Zn2AsBr in #122 by r²SCAN -> cell volume per atom 24.9 Å3/atom
Sc2AgCu in #63 by PET-OMat-S (machine-learned potential) -> cell volume per atom 18.8 Å3/atom
LiNbO3-type MgTiO3 in R3c, +2% uniaxial strain along [11-20] by PET-OMat-S (machine-learned potential) -> cell volume per atom 10.6 Å3/atom; vs measured: unstrained MgTiO3 (R-3): volume 10.26 Å³/atom (diffraction)
Lu2PdAg in #123 by r²SCAN+SOC -> cell volume per atom 21.0 Å3/atom
Mg2CdZnO4 in P4mm, -3% biaxial strain in the (001) plane by r²SCAN -> cell volume per atom 10.6 Å3/atom
GeSe2 (germanium(IV) selenide) in #122, (110) biaxial strain, ε = -3% by PBEsol -> cell volume per atom 26.1 Å3/atom
HfTe in P-6m2 by SCAN -> cell volume per atom 22.8 Å3/atom
Ti3C2N in #164 by HSE06 -> cell volume per atom 9.7 Å3/atom
Mg4Pt2GaSi in #187 by HSE06 -> cell volume per atom 17.3 Å3/atom
Cd4HgSSe4 in #160 by PET-MAD-S 1.6 (machine-learned potential) -> cell volume per atom 28.3 Å3/atom
Ti5WZn2 in #139 by PET-OMat-S (machine-learned potential) -> cell volume per atom 16.2 Å3/atom
BaIn5 in #191 by r²SCAN -> cell volume per atom 29.6 Å3/atom
Cs2NaTaSe4 in I-42m by SCAN -> cell volume per atom 35.2 Å3/atom
TiN (titanium mononitride), (111) biaxial strain, ε = +2.4% by HSE06 -> cell volume per atom 9.6 Å3/atom; vs measured: unstrained TiN (Fm-3m): volume 9.51 Å³/atom (diffraction)
CdZnS2 in #160 by HSE06 -> cell volume per atom 22.6 Å3/atom
InAlP2 in P-4m2 by MS0 -> cell volume per atom 23.1 Å3/atom
GeSi5C2 in Pmm2 by LDA -> cell volume per atom 14.4 Å3/atom
BaZn in Cmcm by BEEF-vdW -> cell volume per atom 36.5 Å3/atom
MgAl2Se3S in #8 by PBEsol -> cell volume per atom 24.0 Å3/atom
MnAl (manganese aluminum) in #221, (110) biaxial strain, ε = -1.6% by MACE-MPA-0 (machine-learned potential) -> cell volume per atom 12.8 Å3/atom
SrPb5Te6 in #12, 4.5 GPa by PBEsol -> cell volume per atom 31.2 Å3/atom
TaGaSeCl4 in #5 by PBEsol -> cell volume per atom 25.9 Å3/atom
CoC2N2SeS in #8 by r²SCAN+rVV10 -> cell volume per atom 16.9 Å3/atom
HgB2C8As8 in #164 by optB86b-vdW -> cell volume per atom 25.8 Å3/atom